PBE, unrelaxed gives LaCuO3 in No. 167 a spin polarisation of a current along its best direction in PBE of 0.0 % and a largest site moment in PBE of 0.00 μB.
r²SCAN+rVV10 gives Fr3Sb2Cl9 in No. 160 a volume of 32 Å³/atom.
r²SCAN+rVV10 gives CsTaSe3 in No. 33 an energy of formation of -1.2 eV/atom.
PBE predicts that Li2PbF6 in No. 162 has an energy of formation of -2.4 eV/atom.
PBEsol+DMFT at 600 K with a fixed double counting gives Mn6PtAu2 in No. 139 (double counting: fixed, kelvin: 600) a magnetic ions' share of the states at the poorer edge of the gap by DMFT, taken as 0 if there is no gap or a wide band sets it of 0.0 %.
r²SCAN+rVV10 predicts that KMoBr4 in No. 63 has a net moment of 0.0 μB/atom.
HSE06 predicts that BaThF6 in P-6m2 has a calculated least direct gap of 7.50 eV.
r²SCAN+rVV10 gives Ag2SnTe3 in No. 12 a volume of 26 Å³/atom.
r²SCAN+U predicts that YMn7O12 in Im-3 has a net moment of 1.4 μB/atom.
r2SCAN predicts that CrTi3N3 in No. 123 has a largest atomic moment of 2.39 μB, a magnetisation of 0.00 T, a size of the spin polarisation at Fermi level of 0.0 % and a lead of parallel spins over the best other order of -151.8 meV per magnetic atom.
r2SCAN predicts that AgCuB2S4 in No. 82 has an energy of formation of -0.4 eV/atom.
r2SCAN predicts that MgMn2Ni3As3 in Imm2 has a calculated band gap of 0.0 eV.
HSEsol predicts that RaCd2As2 in Pnma has a net moment of 0.0 μB/atom.
r²SCAN+rVV10 predicts that ScCo2P in Fm-3m has a density of 6.68 g/cm³, a cohesive energy of 4.94 eV/atom and a states at Fermi level of 0.124 per eV per atom.
r²SCANh predicts that zinc-blende ZnS in F-43m has a net moment of 0.0 μB/atom.
r2SCAN gives Li2NiSi in No. 129 an energy of formation of -0.4 eV/atom.
r²SCAN+U gives Li2Sr3Fe4O11 in Cmmm a volume of 11 Å³/atom.
r2SCAN gives Na3ScO3 in No. 12 a net moment of 0.0 μB/atom.
r2SCAN predicts that Li3Hf4As5 in No. 166 (nonmagnetic calculation) has a shear modulus of 62 GPa and a Young's modulus of 152 GPa.
r²SCAN+rVV10 predicts that WO3 in I23 has a volume of 13 Å³/atom. Measurements on WO3 (P21/c) find a volume of 13.24 Å³/atom (diffraction).
r²SCAN+rVV10 gives Rb2(N3)I in No. 127 a density of 3.68 g/cm³, an energy above competing phases of -12 meV/atom and a cohesive energy of 3.66 eV/atom.
PBE predicts that MoTcFeB2 in No. 65 has a net moment of 0.0 μB/atom.
r²SCAN+rVV10 gives Li2Ge2O5 in Ccc2 a bulk modulus of 72 GPa.
HSEsol predicts that Ba3Bi2Si3O12 in No. 2 has a net moment of 0.0 μB/atom.